{"compound": "GaAl7N8", "space_group": "Cm", "system": "at 5 GPa", "method": "PBEsol", "mean atomic volume [Å³/atom]": 10.3}
{"compound": "Ni₂TiSrAs₂", "space_group": "R3m, no. 160", "method": "PBEsol", "mean atomic volume [Å³/atom]": 18.0}
{"compound": "thortveitite-type Cd₂As₂O₇", "space_group": "C2/m, no. 12", "method": "PBE", "mean atomic volume [Å³/atom]": 14.4, "measured": "volume = 13.55 Å³/atom (293 K, diffraction)"}
{"compound": "TiMoC2", "space_group": "P4/mmm", "method": "PBEsol", "mean atomic volume [Å³/atom]": 10.0}